Simulation summary

Formula & Symmetry & System & Theory & Remark & Result & expt. \\
\hline
As$_{3}$Cd$_{4}$Cu & P$\bar{6}$m2 & external pressure of 1 GPa & LDA & - & density of states within about 0.2 eV of the Fermi level 0.337 states/eV per atom & - \\
H$_{4}$Na$_{2}$Pt & I4/mmm & - & PBEsol & - & formation energy -0.4 eV per atom & - \\
Ba2ZrSnO6 & P4/mmm & - & PBEsol & without LO-TO splitting & highest zone-center phonon 751 cm⁻¹ & - \\
ordered AlSe$_{0.5}$S$_{0.5}$ & P6$_{3}$mc & - & PBE+D3(BJ) & - & hole mass (harmonic mean over directions) 0.516 m_e; shear modulus (Hill average) 19.53 GPa; Young's modulus (Hill average) 48.86 GPa; elastic constant C11 101.9 GPa; elastic constant C12 27.06 GPa & - \\
C$_{6}$Ta$_{2}$VW$_{3}$ & Cm & -2% equibiaxial strain in (010) & PET-MAD-S 1.6 (machine-learned potential) & - & energy relative to the unstrained cell 15.78 meV/atom; mean in-plane stress, positive in tension -12.04 GPa & - \\
Mo$_{2}$S$_{8}$VW & P$\bar{6}$m2 & - & LDA & - & theoretical band gap 0.0 eV & - \\
ordered Ba$_{3}$Si$_{0.5}$Ge$_{0.5}$O$_{5}$ & I$\bar{4}$2m & - & r²SCAN & - & theoretical band gap 3.9 eV & - \\
TaNb4N5 & P-6m2 & - & PET-OMat-S (machine-learned potential) & - & formation energy -1.2 eV per atom & - \\
B$_{3}$Fe$_{2}$Ni & Cmcm & - & PBE & - & lattice constant a 2.866 Å; lattice constant b 7.310 Å; lattice constant c 9.093 Å; density 7.072 g/cm³; mean distance to the nearest neighbour 1.964 Å; shortest distance from B to its first shell of neighbours 1.806 Å & - \\
Zn2STe & R3m & -1.6% biaxial strain in the (0001) plane & PBEsol & doubtful: the gap is so narrow that the bands may be inverted & electron effective mass 0.10 electron masses & - \\
Ti2AlGaO6 & R3 & +3% biaxial strain in the (0001) plane & PBEsol & - & magnetic moment 0.2 μB per atom & - \\
ordered YPt$_{4}$Ga$_{0.5}$Al$_{0.5}$ & Cmmm & constrained to the Y$_{2}$Ni$_{8}$GaAl lattice & PBEsol & - & density of states within about 0.4 eV of the Fermi level 0.318 states/eV per atom & - \\
FeMn & P4/mmm & - & PBEsol & doubtful & volume 10 Å³ per atom & - \\
lithium metaniobate (LiNbO$_{3}$) & C2/m & under uniaxial strain of +1% in the [010] direction, other dimensions fixed & PBE0@PBE & - & theoretical band gap 6.3 eV & unstrained LiNbO3 (R3c): band gap 3.76 eV (powder, diffuse reflectance) \\
Co$_{2}$FePd & P4/mmm & - & EAM (force field) & - & bulk modulus 166 GPa & - \\
C$_{5}$Hf$_{2}$Si$_{3}$ & P3m1 & - & SCAN & doubtful & hole mass (harmonic mean over directions) 1.970 m_e & - \\